compound	space group	measured	theory	remark	cell length a [Å]	lattice parameter c [Å]	density ρ [g/cm^3]	mean NN distance [Å]	Pt–neighbour distance averaged over the 12 closest atoms [Å]
Pt₂CoCr	P4/mmm, #123	a = 3.819, c = 3.746 Å (diffraction)	GGA-PBEsol	doubtful	3.788	3.684	15.74	2.642	2.654